Computed values

Formula	Space group	Case	lab value	Functional	Remark	Result
titanium(IV) oxide	P6222	-	TiO2 (anatase, I41/amd): hole mass = 0.8 m_e (298 K)	revPBE	doubtful	harmonic mean of the directional hole effective masses 1.696 m_0
omega-phase titanium	-	-	-	MEAM (force field)	without LO-TO splitting	ω_max(Γ) 254 1/cm
InGa2NAs2	P3m1	-	-	PET-OMat-S (machine-learned potential)	-	softest optical mode frequency at q = 0 (negative if unstable) 37.05 1/cm
hexagonal zinc monoselenide	-	-	ZnSe (zinc blende, F-43m): highest zone-centre phonon = 205 cm⁻¹ (powder, 300 K, Raman scattering)	PBEsol+D3	without LO-TO splitting	ω_max(Γ) 239 1/cm
Ti2SiGe3	C222	-	-	MACE-MPA-0 (machine-learned potential)	-	formation enthalpy -0.44 eV/atom
SnSi4C5	P3m1	+1.6% isotropic strain within the (0001) plane	-	DFT-LDA	without LO-TO splitting	ω_max(Γ) 917 1/cm
elemental tantalum	Fm-3m	-	Ta (P-421m): volume = 18.41 Å³/atom (diffraction)	SCAN	-	mean atomic volume 18.1 Å^3/atom
defect chalcopyrite zinc indium selenide	-	-	volume = 26.60 Å³/atom (diffraction)	PBEsol+D3	-	mean atomic volume 25.3 Å^3/atom
CoNi3Sn8	P4/mmm	-	-	SevenNet-l3i5 (machine-learned potential)	-	formation enthalpy -0.16 eV/atom
Cr4GaS8	F-43m	on the lattice of V4GaS8	-	GGA-PBE	-	max. atomic spin moment ms 2.690 μ_B
Pt3Zn3Bi2	Pmm2	-	-	PET-OMat-S (machine-learned potential)	-	formation enthalpy -0.11 eV/atom
CaF2-type cobalt disilicide	-	-3% isotropic strain within the (001) plane	-	GFN1-xTB (tight binding)	-	strain-induced change in total energy 11.41 meV atom⁻¹; mean biaxial stress (tension positive) -4.045 GPa
WVO4	Cmmm	ferromagnetic (010) sheets with alternating magnetization	-	GGA-PBE	-	electronic density of states near the Fermi level (within about 0.4 eV) 0.544 states/eV per atom; max. atomic spin moment ms 1.567 μ_B; energy difference E − EFM (reference initialized as FM) 33.26 meV per V atom
Bi2RuFeO6	R3	-	-	SevenNet-0 (machine-learned potential)	-	isotropic shear modulus μ (Hill approximation) 27.07 GPa; isotropic Young's modulus in the Voigt–Reuss–Hill (VRH) scheme 73.41 GPa; single-crystal elastic constant C11 142.7 GPa; single-crystal elastic constant C12 97.43 GPa; single-crystal elastic constant C13 57.83 GPa; single-crystal elastic constant C33 92.65 GPa
Sb2SSeTe	-	two-dimensional crystal, biaxial in-plane strain ε = +1.5%	-	MACE-MPA-0 (machine-learned potential)	-	strain-induced change in total energy 2.707 meV atom⁻¹; average in-plane stress σ2D (+ tensile, − compressive) 0.946 N/m
hexagonal close-packed elemental magnesium	-	-	-	r²SCAN	-	ρλ product along [001] 9.662 10⁻¹⁶ Ω m²
TaRu3	Pm-3m	-	-	GGA-PBE	-	single-crystal elastic constant C44 172.4 GPa; Poisson's ratio (Voigt–Reuss–Hill average) 0.297; polycrystalline longitudinal elastic wave velocity vl 5.766 km/s; polycrystalline shear wave velocity 3.098 km/s; Debye temperature from elastic constants 419.5 K
SnWO5	Cc	-3% strain along [010], no Poisson relaxation	-	r²SCAN	doubtful	harmonic mean of the directional hole effective masses 6.869 m_0; strain-induced change in total energy 7.134 meV atom⁻¹
MgZn3O4	I-42m	under biaxial strain of +3% in the (001) plane, other dimensions fixed	-	GGA-PBEsol	-	strain-induced change in total energy 16.10 meV atom⁻¹; mean biaxial stress (tension positive) 7.773 GPa
PdHfO3	R-3	-	-	GGA-PBE	-	lattice constant a 5.490 Å; cell parameter along the c axis 14.78 Å; density 8.595 g/cm3; mean nearest-neighbor separation 2.085 Å; minimum distance from Hf to its nearest neighbors 2.041 Å; distance from hafnium to the furthest atom in its first coordination sphere 2.188 Å
LuYO3	P3m1	+1% isotropic strain within the (0001) plane	-	PET-OMat-S (machine-learned potential)	-	strain-induced change in total energy 2.373 meV atom⁻¹; mean biaxial stress (tension positive) 2.826 GPa
CdI2-type platinum(IV) selenide	-	-1% isotropic strain within the (0001) plane	unstrained PtSe2 (P-3m1): density = 9.53 g/cm³; unstrained PtSe2 (trigonal, C6, P-3m1): a = 3.724, c = 5.062 Å	PBE+D3(BJ)	-	lattice constant a 3.734 Å; cell parameter along the c axis 4.876 Å; density 9.956 g/cm3; mean nearest-neighbor separation 2.519 Å; minimum distance from Pt to its nearest neighbors 2.519 Å; distance from platinum to the furthest atom in its first coordination sphere 2.519 Å
SbGa2As3	Imm2	-	-	GGA-PBE	-	density 5.173 g/cm3; mean nearest-neighbor separation 2.553 Å; lattice constant a 4.051 Å; unit cell dimension b 14.47 Å; cell parameter along the c axis 5.320 Å; Sb-site bond length averaged over the 4 nearest neighbours 2.780 Å
MoVS4	P-6m2	-	-	PBE+D3(BJ)	-	total magnetic moment per atom 0.12 μB per atom
Cu6TeSe5	P3m1	-1% isotropic strain within the (0001) plane	-	GGA-PBE	doubtful: the k-mesh, or the interpolation on it, may be too coarse	electronic density of states near the Fermi level (within about 0.4 eV) 0.354 states/eV per atom
Cr3P	I-4	+1% isotropic strain within the (001) plane	-	MACE-MPA-0 (machine-learned potential)	doubtful	mean atomic volume 11.4 Å^3/atom
MoW2S9	Cmmm	-	-	GGA-PBE	-	electronic density of states near the Fermi level (within about 0.4 eV) 0.642 states/eV per atom
In3GaPSb3	Pmm2	+0.75% isotropic strain within the (001) plane	-	GGA-PBEsol	-	lattice constant a 4.455 Å; unit cell dimension b 4.461 Å; cell parameter along the c axis 12.42 Å; density 5.452 g/cm3; mean nearest-neighbor separation 2.679 Å; minimum distance from P to its nearest neighbors 2.613 Å
Sc7GaN8	P2/m	-	-	HSEsol	-	theoretical minimum direct energy gap 1.194 eV
Mo3S4Se2	-	two-dimensional crystal, biaxial in-plane strain ε = +0.5%	-	Stillinger-Weber (force field)	without LO-TO splitting	ω_max(Γ) 496 1/cm
WMoCuAl5	P4/mmm	-0.8% biaxial strain in the (001) plane	-	PW91	-	mean atomic volume 14.6 Å^3/atom
GaAl2B3N6	P3m1	external pressure of 4 GPa	-	rev-vdW-DF2	-	electronic density of states near the Fermi level (within about 0.4 eV) 0.040 states/eV per atom